{"compound": "HfMoCN", "space_group": "No. 156", "method": "PBEsol", "density of states within about 0.2 eV of the Fermi level [states/eV per atom]": 0.355, "mean Fermi velocity [10⁵ m/s]": 3.594}
{"compound": "Co4Ge7Si", "space_group": "No. 5", "system": "ε = +1.5% along [100], all other strain components zero", "method": "PBE", "mean distance to the nearest neighbour [Å]": 2.452, "shortest distance from Si to its first shell of neighbours [Å]": 2.432, "longest distance from Si to its first shell of neighbours [Å]": 2.432}
{"compound": "Mo3VS7Se", "space_group": "No. 8", "system": "at p = 2 GPa", "method": "GFN1-xTB (tight binding)", "density of states within about 0.4 eV of the Fermi level [states/eV per atom]": 0.419}
{"compound": "GeSiO4", "space_group": "No. 5", "system": "at p = 3 GPa", "method": "PBEsol", "longest distance from Si to its first shell of neighbours [Å]": 1.633, "change in volume [%]": -10.78}
{"compound": "AgInSe2", "space_group": "R3m", "method": "r2SCAN", "density [g/cm³]": 5.582, "mean distance to the nearest neighbour [Å]": 2.582, "lattice constant a [Å]": 4.336, "lattice constant c [Å]": 20.86, "shortest distance from Ag to another atom [Å]": 2.566, "observed": "AgInSe2 (chalcopyrite, I-42d): density = 5.81 g/cm³ (X-ray)"}
{"compound": "hafnium tin oxide (HfSn3O8)", "space_group": "No. 47", "system": "+4.5% (010) biaxial strain, out-of-plane dimension fixed", "method": "PBEsol", "remark": "doubtful", "mean electronic relative permittivity": 5.213, "long-wavelength refractive index (mean over directions)": 2.283}
{"compound": "Ba2HgAl2O6", "space_group": "R-3m", "system": "on the lattice of Ba2HgGa2O6", "method": "PBE+D3", "computed band gap [eV]": 1.0}
{"compound": "Hg4SSeTe2", "space_group": "No. 156", "method": "PET-OMat-S (machine-learned potential)", "shear modulus (Hill average) [GPa]": 13.19, "Young's modulus (Hill average) [GPa]": 35.42, "elastic constant C11 [GPa]": 55.46, "elastic constant C12 [GPa]": 31.35, "elastic constant C13 [GPa]": 24.93, "elastic constant C33 [GPa]": 65.17}
{"compound": "Ba3ZrTi2O9", "space_group": "P4mm", "system": "+2% biaxial strain in the (001) plane", "method": "SevenNet-l3i5 (machine-learned potential)", "volume [Å³ per atom]": 14}
{"compound": "cobalt nickel silicide (CoNiSi4)", "space_group": "No. 166", "method": "PBEsol", "density of states within about 0.4 eV of the Fermi level [states/eV per atom]": 0.203}
{"compound": "L12 Fe3Pd", "method": "r2SCAN", "volume [Å³ per atom]": 13, "observed": "volume = 13.91 Å³/atom (diffraction)"}
{"compound": "silver vanadium oxide (Ag3VO4)", "space_group": "No. 15", "method": "revTPSS", "volume [Å³ per atom]": 14, "observed": "volume = 14.55 Å³/atom (153 K, diffraction)"}